ZrGeO4 in I41/a by a photodiode's simulation (drift-diffusion, with HSE06's gap and carriers and r2SCAN+rVV10's spectrum) (remark: for evenly absorbed light, since the calculation absorbs none) -> bandwidth (BW) as a photodiode 2.27 GHz, saturation photocurrent per unit area 1276.3 A/cm²
trigonal Cs$_5$AgTi$_6$Se$_{27}$ in P31c by DFT-HSE06 -> computed lowest direct bandgap 1.31 eV
triclinic Y$_4$Ga$_4$O$_{11}$ in P1 by DFT-r2SCAN -> bulk modulus K 129 GPa
Sr2Zn5Al5 in Pmmm by isotropic Eliashberg theory in r2SCAN -> superconducting T$_c$ within the isotropic approximation to Eliashberg theory 0.4 K
trigonal La$_2$Pd$_{12}$As$_7$ in P$\bar{3}$ by r2SCAN, with independent particles -> optical constant k of the film at 193 nm 1.79, optical constant n of the film at a wavelength of 193 nm 1.79
tetragonal KBa$_4$Bi$_3$O in I4/mcm by r2SCANh -> V/N 38 Å^3/atom; vs lab value: volume = 37.22 Å³/atom (293 K, diffraction)
rhombohedral BiMgO$_3$ in R3 by DFT-r2SCAN -> V/N 13 Å^3/atom
tetragonal Fe$_7$Ni$_5$ in P4/mmm by DFT-r2SCAN -> magnetic moment 1.9 μB per atom
tetragonal TaV$_4$H$_4$ in I4/m by r2SCAN+rVV10, from the optical spectrum -> ħω_p (Drude) 4.05 eV
PdTeIBr in P-1 by rev-vdW-DF2 -> V/N 28 Å^3/atom
tetragonal magnesium cobalt hydride by DFT-r2SCAN -> magnetic moment 0.0 μB per atom
Bi3AsSe3 in P21/m by DFT-HSE06 -> V/N 31 Å^3/atom